Calculated properties

crystal	space group	case	functional	remark	result	experimental value
orthorhombic gold tin antimonide (AuSnSb)	Pmn21, #31	-	r²SCAN+rVV10	-	ΔEf -0.10 eV per atom	-
orthorhombic InAl5PAs5	Pmm2, #25	pressurized to 4 GPa	PBEsol	without LO-TO splitting	highest phonon wavenumber at q = 0 (without LO–TO splitting) 437 cm-1	-
tetragonal zirconium gold phosphide (ZrAu5P)	P4/mmm, #123	-	r²SCAN	-	ρ_calc 14.05 g/cm3; mean NN distance 2.752 Å; a 4.185 Å; lattice parameter c 7.471 Å; average distance from the Au site to its first coordination shell 2.839 Å	-
trigonal ordered Sn0.5Ge1.5C	P3m1, #156	under biaxial strain of +1.6% in the (0001) plane	PBEsol+D3	-	density of states within about 0.2 eV of the Fermi energy 0.110 states/eV per atom	-
trigonal SrCaNCl	P-3m1, #164	-	r²SCAN	-	me* 0.76 m0	-
cubic strontium aluminum oxide (SrAlO3)	Pm-3m, #221	-	PBEsol	-	average volume per atom 10.9 Å^3/atom	-
monoclinic ordered In0.5Ga0.5As	Cm, #8	under biaxial strain of +0.75% in the (001) plane	r²SCAN+rVV10	-	average volume per atom 25.5 Å^3/atom	-
Au4Ag2ZnCd	I4/mmm	+3% uniaxial strain along [110]	HSE03	-	theoretical VBM–CBM gap 0.00 eV	-
delta-AuSn	P63/mmc, #194	uniaxially strained by +1% along [1-100]	TM	-	average volume per atom 22.4 Å^3/atom	unstrained AuSn (P63/mmc): volume = 22.35 Å³/atom (diffraction)
monoclinic SOI2	P21/m, #11	-	r²SCAN+D3(BJ)	-	ρ_calc 4.059 g/cm3; mean NN distance 2.007 Å; a 4.250 Å; lattice constant b 13.21 Å; lattice parameter c 4.421 Å; angle β between the conventional lattice vectors a and c 95.41 degrees	-
orthorhombic lithium rhodium oxide (Li3RhO4)	Cmmm, #65	under biaxial strain of -2% in the (010) plane	revPBE0	-	average volume per atom 8.8 Å^3/atom	-
monoclinic CdIn2SiAs3P	Cm, #8	-	HSE06	-	highest Γ-point phonon frequency of the simulation cell 442.7 cm-1; alloy formation enthalpy from the I-42m parent compounds CdIn2SiAs4 and CdIn2SiP4 3.066 meV atom⁻¹	-
tetragonal Cd3Zn2Sn intermetallic	P4/mmm, #123	-	PET-OMAD-S (machine-learned potential)	-	average volume per atom 19.7 Å^3/atom	-
monoclinic MgLi2SiSSe3	Cm, #8	-	HSE06	-	theoretical Eg^dir 3.580 eV	-
Mg2Pb2SnS5	R3m	-2.4% uniaxial strain along [0001]	r²SCAN	-	lowest zone-center optical phonon frequency (negative if imaginary) 35.45 cm-1	-
orthorhombic hafnium tantalum nitride (HfTaN)	Pmn21, #31	same cell size and shape as HfZrN	PBEsol	-	density of states within about 0.2 eV of the Fermi energy 0.488 states/eV per atom; directionally averaged bare plasma frequency 3.842 eV; product of resistivity and electron mean free path, averaged over directions 14.59 10⁻¹⁶ Ω m²	-
cubic titanium sulfide (TiS2)	Pa-3, #205	-	HSE06	-	density of states within about 0.4 eV of the Fermi energy 0.245 states/eV per atom	-
SrPt5	P6/mmm	+2.4% biaxial strain in the (10-10) plane, other dimensions held	r²SCAN	-	density of states within about 0.2 eV of the Fermi energy 0.621 states/eV per atom; strain energy 26.61 meV atom⁻¹; average in-plane stress (σxx + σyy)/2 (tensile > 0) 8.907 GPa	-
2H-WSe2	P63/mmc	-	HSE06+D3	-	a 3.266 Å; lattice parameter c 13.13 Å; ρ_calc 9.359 g/cm3; mean NN distance 2.514 Å; minimum first-shell coordination distance d_min of W 2.514 Å; first-shell W bond distance (max.) 2.514 Å	a = 3.286 Å (2H), density = 9.2 g/cm³ (hexagonal, 298 K)
monoclinic Sr2GeO4	P21/m, #11	pressurized to 2 GPa	AM05	-	theoretical VBM–CBM gap 3.89 eV	-
BaLaTe2	R-3m	-	SevenNet-0 (machine-learned potential)	without LO-TO splitting	highest phonon wavenumber at q = 0 (without LO–TO splitting) 98 cm-1	-
orthorhombic ZnAgIn2Al6 intermetallic	Amm2, #38	-	PBEsol	-	theoretical VBM–CBM gap 0.00 eV	-
tetragonal lutetium manganese silicide (LuMn2Si2)	I4/mmm, #139	-	MACE-MPA-0 (machine-learned potential)	-	average volume per atom 15.2 Å^3/atom	-
monoclinic Pb5ZnS5Te	Cm, #8	-	HSE06	-	theoretical Eg^dir 1.598 eV; directional harmonic mean hole mass ⟨1/mh*⟩⁻¹ 0.327 m0	-
Mg3ZnO4	Imm2	at 4 GPa	HSE06+BSE	-	refractive index n at 589 nm with electron-hole interaction 1.821	-
Ti2N2O	Cmc21	-	MACE-MPA-0 (machine-learned potential)	-	average volume per atom 16.9 Å^3/atom	-
CsRb2TcO4	I-4	-	HISS	-	me* 1.37 m0	-
orthorhombic cesium rubidium magnesium bromide (CsRb2MgBr5)	Immm, #71	-	PBEsol	-	VRH shear modulus G 7.57 GPa; E_Hill 19.69 GPa; νH 0.300; polycrystalline longitudinal sound velocity 2.668 km/s; polycrystalline transverse sound velocity 1.426 km/s	-
trigonal ordered Sn0.125Si0.375Ge0.5	P3m1, #156	-	HSE06	-	average volume per atom 23.1 Å^3/atom	-
hexagonal strontium copper phosphide (SrCuP)	P63/mmc, #194	same cell size and shape as BaCuP	PET-MAD-S 1.6 (machine-learned potential)	without LO-TO splitting	highest phonon wavenumber at q = 0 (without LO–TO splitting) 203 cm-1	-
SrHg3Ga	I4mm	-	PBEsol	-	ΔEf -0.39 eV per atom	-
In5N4P	R3m	-2.25% uniaxial strain along [0001]	r²SCAN	-	avg. transverse strain εT 0.614 %	-